DFT results

formula; symmetry; system; theory; remark; result; experiment
indium(II) sulfide; C2/m; -; HSE06+D3(BJ); -; calculated VBM–CBM gap 1.5 eV; InS (orthorhombic, Pnnm): band gap = 2.11 eV (single crystal, 10 K, optical absorption)
calcia; -; -1% biaxial strain in the (111) plane; HSE06; -; calculated VBM–CBM gap 5.2 eV; unstrained CaO (Fm-3m): band gap = 6.9 eV (direct, optical)
ordered V₂Te₀.₇₅Se₀.₂₅; I4mm; -; HSEsol; doubtful: it includes the strain energy of another functional's geometry; enthalpy of mixing ΔH_mix from the P4/nmm end members V₂Se and V₂Te 2.157 meV per atom; -
Bi₂In₂SO₅; P1; -; r²SCAN; -; ΔH_f -1.3 eV atom⁻¹; -
Sr₄SbBiO; I4mm; -; DD-r2SCANH; -; calculated VBM–CBM gap 1.9 eV; -
Co₈B₃C; P422; -; HSE06; doubtful: it relaxed to a cell whose proportions differ from the given one's by over 8%; net magnetic moment μ 1.1 μ_B/atom; -
FeIr4; R-3m; -; HSE03; -; "density of states N(E) averaged over approximately E_F ± 0.2 eV 0.688 states/eV per atom; spin polarization P close to the Fermi level -8.33 %; maximum site-projected spin moment 3.425 Bohr magnetons"; -
hafnium tungstate; P-3m1; -; HSE06+D3; -; "a-axis length 5.844 angstrom; mass per unit volume 6.115 g/cm³; average nearest-neighbor distance 1.790 angstrom; distance from tungsten to the closest atom in its first coordination shell 1.720 angstrom; longest W bond length in the first coordination shell 1.793 angstrom"; -
Heusler NbRu₂Al; -; +1.6% uniaxial strain along [001], other dimensions held; r²SCAN; -; "average nearest-neighbor distance 2.679 angstrom; distance from ruthenium to the closest atom in its first coordination shell 2.679 angstrom; longest Ru bond length in the first coordination shell 2.679 angstrom"; -
orthorhombic antimony(III) selenide; Pnma; -; optB88-vdW; -; calculated VBM–CBM gap 0.9 eV; band gap = 1.2 eV (300 K)
ScCuO₂; P-42₁m; -; GAM; doubtful; "mean electronic dielectric constant ε_∞ 6.729; zero-frequency electronic refractive index (directional average) 2.594"; -
Y₂ScSi₆; P6/mmm; -; HSE06; -; cell volume per atom 18 Å3/atom; -
HfZrTiTeSe₅; P1; -; rVV10; -; ΔH_f -1.1 eV atom⁻¹; -
ordered MoGe₀.₂₅Sn₀.₇₅; P-43m; -; PET-OMat-S (machine-learned potential); -; ΔH_f 1.5 eV atom⁻¹; -
MoRu; Pm-3m; -; LDA; -; cell volume per atom 14 Å3/atom; -
ZnPt₅P; P4/mmm; -; r2SCAN+SOC; -; cell volume per atom 15 Å3/atom; -